ferroelectric orthorhombic hafnium oxide, +2% uniaxial strain parallel to [100] | rSCAN | calculated smallest valence-to-conduction band gap at the same k-point: 5.106 eV; vs expt.: unstrained HfO2 (monoclinic, P21/c): smallest direct gap 5.61 eV (powder, 300 K, diffuse reflectance)
GeSi4C5 (I-4) | PBEsol | hole effective mass (harmonic mean over directions): 0.467 mₑ
Rb2O6IBr (R3m), under biaxial strain of +0.5% in the (10-10) plane | HSE06@PBE | calculated E_gap: 4.65 eV
calcium cadmium oxide (Ca3CdO4) (Cmmm), -1.5% [100] uniaxial strain, lateral dimensions fixed | HSE06@PBE | calculated E_gap: 4.33 eV
lithium tantalum niobium oxide (Li2TaNbO6) (R3), +1.5% uniaxial strain parallel to [1-100] | PBEsol | CBM effective mass: 1.03 mₑ
rock-salt LaS (Fm-3m) | PBEsol | second-order elastic constant C44: 23.73 GPa | isotropic Poisson ratio (VRH): 0.292 | polycrystalline longitudinal elastic wave velocity vl: 5.063 km/s | vt (polycrystal): 2.744 km/s | Debye temperature from elastic constants: 314.2 K; vs expt.: Debye temperature 276 K (calorimetric, low-temperature specific heat)
PtPdSi (F-43m) | r2SCAN+rVV10 (remark: doubtful: it includes the strain energy of another functional's geometry) | E_f: -0.71 eV per atom
berthierite (FeSb2S4) (Pnma), under biaxial strain of +1.2% in the (001) plane | LDA (remark: doubtful: the gap is so narrow that the bands may be crossed or inverted) | calculated smallest valence-to-conduction band gap at the same k-point: 0.432 eV
Hf3Mo3C2N4 (P-3m1) | PBEsol | E_f: -0.55 eV per atom
strontium titanium tin oxide (Sr2TiSnO6) (I4/m), +0.8% uniaxial strain parallel to [100] | PBEsol | lattice constant c: 8.003 Å | density: 5.807 g/cm³ | mean NN distance: 2.090 Å | shortest center-to-vertex distance in the Ti coordination polyhedron: 1.951 Å | d_max from Ti to its first coordination shell: 1.958 Å | average transverse strain: -0.197 %
tin germanide (Sn3Ge5) (P3m1) | PET-OMat-S (machine-learned potential) | volume: 28.6 A^3/atom
Ni3Au (R-3m), +2.25% shear strain between [1-100] and [11-20] | LDA | DOS within ~0.2 eV of EF: 1.573 states/eV per atom | average band velocity magnitude at EF: 2.219 10⁵ m/s | degree of spin polarisation around EF: -75.82 % | highest spin magnetic moment among all atomic sites: 0.647 μ_B